First-principles data

At the r2SCAN level, IrCo2Ni2 (C2/m) shows a ρ_calc of 12.29 g/cc, an avg. NN distance r_NN of 2.462 Å, a lattice constant a of 8.395 Å, a lattice parameter b of 2.593 Å, a lattice constant c of 6.185 Å and a lattice parameter β (conventional cell) of 120.9 degrees.
At the PBEsol level, NaCd2InS4 (I-42m) shows a ρ_calc of 3.987 g/cc, an avg. NN distance r_NN of 2.509 Å, a lattice constant a of 6.033 Å, a lattice constant c of 11.24 Å and a mean distance between the sodium site and the 4 closest atoms of 2.687 Å.
According to r2SCAN, NiO (P3m1) has a ρ_calc of 5.626 g/cc, an avg. NN distance r_NN of 1.917 Å, a lattice constant a of 3.097 Å, a lattice constant c of 13.27 Å and a mean distance between the nickel site and the 4 closest atoms of 1.930 Å. In the lab, NiO (Fm-3m) shows a density of 6.81 g/cm³.
At the r²SCAN+rVV10 level, Zr3S5Se (R3) shows a ρ_calc of 4.048 g/cc, an avg. NN distance r_NN of 2.578 Å, a lattice constant a of 6.396 Å, a lattice constant c of 17.82 Å and a mean distance between the zirconium site and the 6 closest atoms of 2.587 Å.
According to r²SCAN+rVV10, Hg3Sn3Se2Te4 (Cm) has a ρ_calc of 8.027 g/cc, an avg. NN distance r_NN of 2.935 Å, a lattice constant a of 22.41 Å, a lattice parameter b of 4.295 Å, a lattice constant c of 7.402 Å and a lattice parameter β (conventional cell) of 109.2 degrees.
At the r2SCAN level, Ti2Ta5W (P-4m2) shows a ρ_calc of 13.92 g/cc, an avg. NN distance r_NN of 2.678 Å, a lattice constant a of 5.214 Å, a lattice constant c of 5.197 Å and a mean distance between the titanium site and the 12 closest atoms of 2.912 Å.
According to HSE06, CsScSSe (R3m) has a ρ_calc of 4.362 g/cc, an avg. NN distance r_NN of 2.870 Å, a lattice constant a of 3.961 Å, a lattice constant c of 24.28 Å and a mean distance between the cesium site and the 6 closest atoms of 3.485 Å.
According to r2SCAN, NbTaBa2O7 (Amm2) has a ρ_calc of 6.760 g/cc, an avg. NN distance r_NN of 2.065 Å, a lattice constant a of 5.891 Å, a lattice parameter b of 4.049 Å, a lattice constant c of 27.21 Å and a first-shell ⟨d⟩ at the Ba site of 2.794 Å.
According to r2SCAN, GaCu2AuTe4 (Pmm2) has a ρ_calc of 6.876 g/cc and an avg. NN distance r_NN of 2.568 Å.
At the r2SCAN level, AlIr2Sc (Fm-3m) shows a ρ_calc of 12.67 g/cc, an avg. NN distance r_NN of 2.688 Å, a lattice constant a of 6.208 Å and a mean distance between the aluminum site and the 8 closest atoms of 2.688 Å.
At the PBEsol level, Co2U (Fd-3m) shows a ρ_calc of 14.98 g/cc, an avg. NN distance r_NN of 2.545 Å, a lattice constant a of 6.808 Å and a mean distance between the cobalt site and the 6 closest atoms of 2.407 Å. Experiment gives Co2U (Fd-3m) a density of 13.83 g/cm³ (C15) and a = 6.99 Å.
At the PBEsol level, ThCr2Si2-type Co2LaSi2 (I4/mmm) shows a ρ_calc of 6.672 g/cc, an avg. NN distance r_NN of 2.435 Å, a lattice constant a of 3.923 Å, a lattice constant c of 10.12 Å and a mean distance between the lanthanum site and the 16 closest atoms of 3.153 Å. Experimentally, it has a = 4.018, c = 10.08 Å (diffraction).